compound & space group & system & theory & remark & result & observed \\
\hline
Rh2CuGa & Fm-3m & on the lattice of Rh2CuSn & DFT-PBEsol & - & electron-phonon resistivity at 300 K 11.8 μΩ cm & - \\
chalcopyrite ZnSiAs2 & I-42d & at 2 GPa & B3PW91 & - & mean atomic volume 21.2 Å3/atom & - \\
Hg2PtCu3 & P-3m1 & - & DFT (LDA) & doubtful: it includes the strain energy of another functional's geometry & heat of formation 0.02 eV/atom & - \\
Ti3Te2 & I4/mmm, tetragonal & - & r²SCAN+D3(BJ) & - & density of states within about 0.4 eV of the Fermi energy 0.766 states/eV per atom & - \\
SrAlZn2Ga & Imm2 & - & PET-OMAD-S (machine-learned potential) & - & heat of formation -0.33 eV/atom & - \\
RaCd2Bi2 & P-3m1, trigonal & - & SCAN & - & mean atomic volume 35.4 Å3/atom & - \\
GaScInN3 & P2/m & - & DFT-r2SCAN & - & electron effective mass m* 0.22 m_0 & - \\
ZrW & Fd-3m, cubic & - & OFR2 & - & density of states within about 0.2 eV of the Fermi energy 1.157 states/eV per atom; mean Fermi velocity ⟨v_F⟩ 5.139 10⁵ m/s & - \\
AgAu2InSb2 & P-4m2, tetragonal & - & TPSS & - & density of states within about 0.2 eV of the Fermi energy 0.350 states/eV per atom & - \\
Ca2Pt3Cu & R-3m, rhombohedral & - & PET-OMAD-S (machine-learned potential) & without LO-TO splitting & highest Γ-point phonon frequency 242 cm-1 & - \\
MgZn2F6 & P-31m, trigonal & under 16 GPa pressure & DFT-HSE06 & - & theoretical energy band gap 7.42 eV & - \\
Cu2CdHfSe2Te2 & Fmm2, orthorhombic & - & DFT-PBEsol & doubtful & average high-frequency dielectric constant 10.86; static refractive index n(0) averaged over directions 3.295 & - \\
AlSb & - & (001) biaxial strain, ε = -2.4% & DFT-r2SCAN & - & lowest optical phonon frequency at Γ (imaginary shown as negative) 322.7 cm-1; average lattice thermal conductivity at 300 K 56.80 W/m·K; κ_L perpendicular to c at 300 K 55.00 W/m·K; c-axis lattice thermal conductivity at 300 K 60.38 W/m·K; isotropic average of the lattice thermal conductivity tensor at 300 K in the absence of isotopic disorder 58.74 W/m·K & unstrained AlSb (F-43m): thermal conductivity = 0.6 W/(cm K) (298 K, lattice part), thermal conductivity = 56 W/(m K) (300 K); unstrained AlSb (cubic, F-43m): thermal conductivity = 0.57 W/(cm K) (300 K) \\
Ta7Mo & Cmmm, orthorhombic & (010) biaxial strain, ε = -2.4% & WC & - & density of states within about 0.2 eV of the Fermi energy 1.189 states/eV per atom & - \\
NiPbO3 & R-3 & - & HSEsol & - & mean atomic volume 14.9 Å3/atom & - \\
TiPtHg & P4/nmm & - & DFT-PBEsol & without LO-TO splitting & highest Γ-point phonon frequency 263 cm-1 & - \\